Calculated properties

formula & symmetry & case & method & remark & result & experiment \\
\hline
TiCoBi & F-43m & - & PBEsol & - & hole mass (harmonic mean over directions) 0.667 m_e; shear modulus (Hill average) 59.85 GPa; Young's modulus (Hill average) 156.9 GPa; elastic constant C11 247.2 GPa; elastic constant C12 83.28 GPa & - \\
V2SiO5 & I4_1/amd & -3% axial strain in the [001] direction & r2SCAN & - & largest spin moment on one atom 1.674 μB; energy relative to the unstrained cell 5.996 meV/atom; uniaxial stress, positive in tension -5.675 GPa & - \\
Ta2WNi & P4/mmm & - & RPA@r2SCAN & - & formation energy -0.1 eV per atom & - \\
Ag2CdGeTe2Se2 & C2 & - & r2SCAN & - & theoretical smallest direct gap 0.261 eV & - \\
InGa2AlAs4 & P-42m & - & MACE-MPA-0 (machine-learned potential) & - & volume 25 Å³ per atom & - \\
aluminum nitride & R3m & -1.6% axial strain in the [0001] direction & HSE06 & - & theoretical band gap 5.1 eV & unstrained AlN (wurtzite, P63mc): band gap 6.0 eV (300 K) \\
KZrF5 & Immm & - & r2SCAN+SOC & - & volume 20 Å³ per atom & KZrF5 (P-1): volume 13.64 Å³/atom (293 K, diffraction) \\
RbMg4PAs2 & P4/mmm & - & HSE06 & - & theoretical band gap 1.9 eV & - \\
Co2CuAl & Fm-3m & lattice parameters set to Rh2CuAl values & r2SCAN+SOC & - & density of states within about 0.2 eV of the Fermi level 1.064 states/eV per atom; largest spin moment on one atom 1.418 μB; largest orbital moment on one atom, in size 0.094 μB & - \\
ilmenite-type calcium stannate & - & - & PBEsol & - & lowest optical phonon at the zone centre (negative if imaginary) 151.3 cm⁻¹; mean electronic relative permittivity 3.924; long-wavelength refractive index (mean over directions) 1.981 & - \\
NaYRuH6 & F-43m & - & TM & - & theoretical smallest direct gap 2.747 eV & - \\
Te4As3PI4 & P3m1 & +2.4% uniaxial strain along [1-100] & PET-OMat-S+D3(BJ) (machine-learned potential) & - & lowest optical phonon at the zone centre (negative if imaginary) 54.83 cm⁻¹ & - \\
TiV3O6 & R3 & - & PBEsol & doubtful & formation energy -2.5 eV per atom & - \\
brookite titanium dioxide & - & +1.6% axial strain in the [001] direction & r2SCAN+D3(BJ)-ATM & - & static dielectric constant 60 & unstrained TiO2 (brookite, Pbca): static permittivity 80 (natural mineral sample) \\
In4AlP5 & R3m & - & HISS & - & volume 24 Å³ per atom & - \\
ZrNbSiC & P-6m2 & - & PBEsol+DMFT & - & largest lasting moment of a d shell in the paramagnet 0.063 μB; largest instantaneous moment of a d shell 1.696 μB; mass enhancement of the quasiparticles 1.042 & - \\